Benchmark for C6H16In2N2Se5 (C2/c)

### Volume
| source | value | notes |
|---|---|---|
| measured | 13.12 Å³/atom | 293 K, diffraction |
| r2SCAN+rVV10 | 12.82 Å³/atom | calculated |